Computed values

1. La2MgRu3 [P63/mmc]: r2SCAN meta-GGA volume per atom 20.0 Å³/atom
2. Mg4VO5 [I4/m]: r2SCAN meta-GGA volume per atom 9.5 Å³/atom
3. MgZnO2 [Pna21]: DFT (PBE) volume per atom 12.2 Å³/atom
4. Cs2LiMnO4 [Cmc21]: r2SCAN meta-GGA volume per atom 18.5 Å³/atom
5. Li2Co3O5 [P-1]: r2SCAN+U volume per atom 8.3 Å³/atom
6. WF3 [R-3c]: r2SCAN+U volume per atom 14.3 Å³/atom
7. InNbTe2 [P-6m2]: r2SCAN meta-GGA volume per atom 29.2 Å³/atom
8. Gd3Sc2S7 [C2/m]: r2SCAN meta-GGA volume per atom 21.6 Å³/atom
9. Rb3TaTe5 [P63/m]: r2SCAN+rVV10 volume per atom 36.0 Å³/atom
10. CsBaInSe3 [Cmcm]: DFT (PBE) volume per atom 40.6 Å³/atom
11. Ag2PtCl6 [Fm-3m]: r2SCAN+rVV10 volume per atom 22.3 Å³/atom
12. V2MnGa [F-43m]: DFT (PBE) volume per atom 13.0 Å³/atom
13. HoMgCu3Ag [R3m], non-spin-polarized: r2SCAN meta-GGA volume per atom 16.4 Å³/atom
14. RbCo2In9 [P6/mmm]: r2SCAN meta-GGA volume per atom 23.7 Å³/atom
15. Mn3F8 [P-1]: r2SCAN+U volume per atom 13.4 Å³/atom
16. MnCl3 [R-3]: r2SCAN+U+rVV10 volume per atom 21.5 Å³/atom
17. KClO4 [P6222], non-spin-polarized: r2SCAN meta-GGA volume per atom 19.8 Å³/atom [measured: KClO4 (Pnma): volume 14.80 Å³/atom (120 K, diffraction)]
18. K2PtAs2 [Cmmm]: r2SCAN+rVV10 volume per atom 27.1 Å³/atom
19. Co3F8 [C2/m]: r2SCAN+U volume per atom 12.2 Å³/atom
20. CsHoF4 [C2/m]: r2SCAN meta-GGA volume per atom 20.1 Å³/atom
21. MnSO4 [I-42m]: r2SCAN+U volume per atom 11.1 Å³/atom [measured: MnSO4 (Cmcm): volume 12.09 Å³/atom (diffraction)]
22. LiSnS2 [Fd-3m]: DFT (PBEsol) volume per atom 18.9 Å³/atom
23. KCu2VSe4 [Ama2]: r2SCAN+rVV10 volume per atom 23.9 Å³/atom [measured: volume 24.37 Å³/atom (293 K, diffraction)]
24. Ni6SiSe2 [I4mm]: r2SCAN meta-GGA volume per atom 12.8 Å³/atom
25. Sr2Ni(SeO3)3 [P-1]: r2SCAN+U volume per atom 15.0 Å³/atom
26. Co5Al3O12 [Pc]: r2SCAN+U volume per atom 8.5 Å³/atom
27. NaAuSb [P63mc]: r2SCAN meta-GGA volume per atom 22.9 Å³/atom
28. Tl5Nb2S4Cl9 [Immm]: DFT (PBE) volume per atom 28.2 Å³/atom
29. LiVTc2O6 [Pnnm]: r2SCAN+U volume per atom 10.1 Å³/atom
30. AuSiAs [Cc]: r2SCAN+rVV10 volume per atom 20.3 Å³/atom
31. KTiIO6 [P312]: DFT (PBE) volume per atom 15.9 Å³/atom
32. HgMoF3 [Pm-3m]: r2SCAN+U volume per atom 15.3 Å³/atom